Crystal	Symmetry	Case	experiment	Functional	Remark	top zone-centre optical mode [cm-1]
La4S2TeSeH4	C2/m	-0.75% biaxial strain in the (010) plane	-	PBEsol	without LO-TO splitting	1095
ScSbO4	No. 88	-	-	HSE06	without LO-TO splitting	769
ordered PbS0.25Se0.75	No. 47	-	-	HSE06	without LO-TO splitting	180
W2IrCo	I4/mmm	-	-	PBEsol	without LO-TO splitting	237
K2YInO4	No. 10	-	-	r2SCAN	without LO-TO splitting	512
BaO3	No. 41	-	-	r²SCAN+D3(BJ)	without LO-TO splitting	920
Li4AgCl5	No. 160	under uniaxial strain of +1% in the [1-100] direction	-	PBEsol	without LO-TO splitting	416
NiAs-type PtSn	P63/mmc	+1.6% biaxial strain in the (11-20) plane, other dimensions held	-	PET-OMAD-S (machine-learned potential)	without LO-TO splitting	167
BaSI	Immm	-	-	PBEsol	without LO-TO splitting	490
KCaScF6	No. 174	-	-	PBEsol	without LO-TO splitting	432
hcp Ag	No. 194	(11-20)-plane biaxial strain: +2%	-	r2SCAN	without LO-TO splitting	144
cubic InN	-	(110)-plane biaxial strain: -1.5%	InN (F-43m): highest zone-centre phonon = 457 cm⁻¹ (film, Raman scattering)	PBEsol	without LO-TO splitting	468
La2AuAg3	Pmm2	at 3 GPa	-	PET-OMat-S (machine-learned potential)	without LO-TO splitting	166
Pd8Te	No. 139	under uniaxial strain of +1% in the [001] direction	-	PET-OMat-S (machine-learned potential)	without LO-TO splitting	179
Zr2Ge	No. 140	-	-	HSE06	without LO-TO splitting	261
Ra2YSbO6	No. 71	constrained to the Ra2YBiO6 lattice	-	PBEsol	without LO-TO splitting	654